DFT results

Formula, Symmetry, System, experiment, Method, Remark, Result
Ga7Ti(BF4)8, P1, -, -, r2SCAN, -, density 2.75 g/cm³; energy above competing phases 65 meV/atom; cohesive energy 4.77 eV/atom
lithium hexatitanate (Li2Ti6O13), "C2/m, monoclinic", -, band gap = 3.52 eV (powder), HSE06, -, calculated least direct gap 4.63 eV
ZrMn6Sn6, "P6/mmm, hexagonal", (0001) surface plane, -, RPBE, -, surface energy 0.86 J/m²
Na2Mg3I8, R-3m, -, -, r²SCAN+rVV10, -, shear modulus 7 GPa; Young's modulus 19 GPa
Ag2BeSiO4, "I-4, tetragonal", (100) surface plane, -, r2SCAN, -, ionization potential 5.78 eV
CaGa2S4, Cccm, -, "CaGa2S4 (orthorhombic, Fddd): band gap = 4.2 eV", r²SCAN+rVV10, -, calculated band gap 3.02 eV
zinc hexathiohypodiphosphate (Zn2P2S6), "C2/m, monoclinic", -, -, r²SCAN+rVV10, -, volume 19.8 Å³ per atom
NaMg31Ge16, "I-43m, cubic", -, -, B3LYP, -, volume 22.1 Å³ per atom
Al5Sb3Te3, "Cm, monoclinic", -, -, r²SCAN+rVV10, -, net moment 0.00 μB per atom
LiAlSe2, I-42d, -, "LiAlSe2 (Pna21): band gap = 3.6 eV (powder, optical band gap)", HSE06, -, calculated band gap 3.97 eV
Sc2HfS4, "Cmmm, orthorhombic", (201) surface plane, -, r²SCAN+rVV10, -, surface energy 0.74 J/m²
α-NbPt3, -, (010) surface plane, -, r2SCAN, -, surface energy 1.95 J/m²
ScTaC, "Pmmn, orthorhombic", (001) surface plane, -, r2SCAN, -, adsorption energy of F by r2SCAN -3.198 eV
lithium zinc orthogermanate (Li2ZnGeO4), "Pc, monoclinic", -, -, "derived from HSE06, and from the study of self-trapping (r²SCAN+rVV10, with the carrier's self-interaction removed), with any spin-orbit correction", -, "calculated band gap, with any spin-orbit shift, less the depth of the self-trapped hole's level 3.90 eV"
TiVC2, "R-3m, rhombohedral", "(10-14) surface plane, sites: 1", -, "RPA, on RPBE's structures", -, adsorption energy of OH in the RPA 0.05 eV
TmPt5, "Cmmm, orthorhombic", -, -, r2SCAN, -, density 19.42 g/cm³; energy above competing phases 21 meV/atom; states at Fermi level 0.96 per eV per atom
Sr3Ga2O6, "I4/mmm, tetragonal", -, -, r2SCAN, -, shear modulus 61 GPa; Young's modulus 158 GPa
Cd2ZnTe2Se, "Cmc21, orthorhombic", chlorine interstitial, -, r²SCAN+rVV10, -, volume that one added Cl atom takes up 21.0 Å³; change of the cell's net moment with one Cl atom added 1 μB
Mg2Cu3Zn, P-3m1, -, -, r²SCAN+rVV10, 78% if the elements aren't told apart, share of the equilibrium shape on its main form of face 43 %
LaGaTe2, "P21/m, monoclinic", -, -, an optimally tuned hybrid with spin-orbit coupling, -, calculated band gap 1.44 eV
BaRuB, P4/nmm, -, -, r2SCAN, -, density 5.36 g/cm³; energy above competing phases -4 meV/atom; states at Fermi level 0.55 per eV per atom
MoFe2 Laves phase, "P63/mmc, hexagonal", (10-10) surface plane, -, RPBE, -, adsorption energy of H by RPBE -0.76 eV; adsorption energy of OH by RPBE -1.075 eV; adsorption energy of H less that of OH by RPBE 0.32 eV
cadmium thiogallate (CdGa2S4), -, -, -, r²SCAN+rVV10, -, shear modulus 23 GPa; Young's modulus 60 GPa
vanadium(IV) sulfide (VS2), "R3m, rhombohedral", -, -, r²SCAN+rVV10, the magnetic order is undecided, net moment 0.33 μB per atom
magnesium metaborate (MgB2O4), "Pbcn, orthorhombic", -, -, r2SCAN, -, density 2.69 g/cm³; energy above competing phases 67 meV/atom; cohesive energy 6.30 eV/atom
inverse perovskite Ca3TlN, -, -, -, r²SCANh, -, volume 23.8 Å³ per atom
Ca2Rh3As3, Immm, -, -, "r²SCAN, Reuss's bound at 300 K", -, Reuss bulk modulus at 300 K by r2SCAN 95.0 GPa
Ca3Mn2O7, "Cmc21, orthorhombic", "ion: H, by: interstitial, directions: 1", -, a learned potential (on structures that it relaxed and DFT didn't), -, "migration barrier for interstitial H along the easiest path, by a learned potential 0.332 eV"
Zn4Fe4Rh3VO16, C2/m, -, -, r²SCAN+U, -, volume 10.8 Å³ per atom
CaB4S7, "Pmn21, orthorhombic", -, -, r2SCAN, -, net moment 0.00 μB per atom
LuTaO4, P2/c, Ta on Lu's site, -, "the study of a defect (r²SCAN, against HSE06's band edges)", -, "defect's formation energy in mid-gap, under the growth that favours it -1.34 eV"
AgGeSiP3, "Cm, monoclinic", (11-1) surface plane, -, r2SCAN, -, surface energy 0.53 J/m²